Formula & Symmetry & Functional & Remark & Cell volume per atom [Å³ per atom] & experiment \\
\hline
Ca$_3$BN$_3$ & #123 & SevenNet-l3i5 (machine-learned potential) & - & 14.9 & volume = 14.78 Å³/atom (diffraction) \\
WMo & #38 & r²SCAN & - & 15.8 & - \\
selenium (Se) & #221 & PET-OMat-S (machine-learned potential) & - & 22.8 & Se (P21/c): volume = 29.81 Å³/atom (299 K, diffraction) \\
La$_6$Ag$_2$SiGeS$_{14}$ & #143 & GGA-PBEsol & - & 22.2 & - \\
TiZrO$_4$ & #119 & GGA-PBE & - & 13.1 & - \\
Ca$_4$Ti$_2$SiGeO$_{12}$ & #139 & MACE-MPA-0+D3(BJ) (machine-learned potential) & - & 10.7 & - \\
rock-salt zinc telluride & - & PET-MAD-S 1.6 (machine-learned potential) & - & 23.5 & ZnTe (F-43m): volume = 28.22 Å³/atom (diffraction) \\
diamond cubic Si & Fd-3m & r²SCAN & - & 20.2 & volume = 20.02 Å³/atom (diffraction) \\
TiNbGe4 & F222 & PET-OMat-S (machine-learned potential) & - & 16.4 & - \\
BiSbSeTe2 & C2/m & PET-MAD-S 1.6+D3(BJ) (machine-learned potential) & - & 31.7 & - \\
In2CS & R3m & PET-OMat-S (machine-learned potential) & - & 21.5 & - \\
Hg$_2$ZnTe$_2$S & #8 & PBEsol+D3 & - & 27.6 & - \\
MoSeTe & #164 & PET-OMAD-S+D3(BJ) (machine-learned potential) & - & 20.7 & - \\
B2 ScAg & #221 & PW91 & - & 20.1 & volume = 19.86 Å³/atom (diffraction) \\
AgCu$_2$Cl$_3$ & #119 & GGA-PBEsol & - & 20.5 & - \\
Li$_2$CaSi & #123 & SevenNet-l3i5 (machine-learned potential) & - & 19.7 & - \\
Ga$_2$TeSe & #186 & r2SCAN+D3(BJ) & - & 27.5 & - \\
KLaTi$_2$O$_6$ & #225 & PBE+U & - & 12.2 & - \\
AgAuCu2Al8 & C222 & EAM (force field) & doubtful: it relaxed to a cell whose proportions differ from the given one's by over 8% & 17.3 & - \\
Na$_4$Br$_3$Cl & #221 & GGA-PBEsol & - & 24.9 & - \\
zinc-blende CdTe & F-43m & bond-order (force field) & - & 34.1 & volume = 34.01 Å³/atom (diffraction) \\
lead iodide (PbI$_2$) & #186 & PBE+D3(BJ) & - & 41.9 & PbI2 (R-3m): volume = 41.84 Å³/atom (diffraction) \\
SnGeBiSb$_3$Te$_8$ & #6 & GGA-PBE & - & 32.1 & - \\
Fe2S3 & R-3c & SevenNet-0 (machine-learned potential) & - & 14.1 & - \\
Ta$_3$B$_4$ & #71 & PET-MAD-S 1.6 (machine-learned potential) & - & 10.3 & volume = 10.30 Å³/atom (diffraction) \\
RuGeO$_4$ & #65 & GGA-PBEsol & - & 10.0 & - \\
tetraindium triselenide (In$_4$Se$_3$) & #58 & PET-OMat-S+D3(BJ) (machine-learned potential) & - & 27.5 & - \\
In$_2$PSb & #156 & GGA-PBEsol & - & 29.8 & - \\
Cu$_2$WS$_2$Se$_2$ & #35 & PBE+D3(BJ) & - & 22.1 & - \\
B2 MgAg & #221 & PET-MAD-S 1.6 (machine-learned potential) & - & 18.0 & volume = 16.85 Å³/atom (diffraction) \\
Cd$_3$Mg$_3$S$_4$Se$_2$ & #156 & GGA-PBE & - & 25.8 & - \\
BaFe$_2$OS$_2$ & #59 & GGA-PBEsol & - & 19.7 & - \\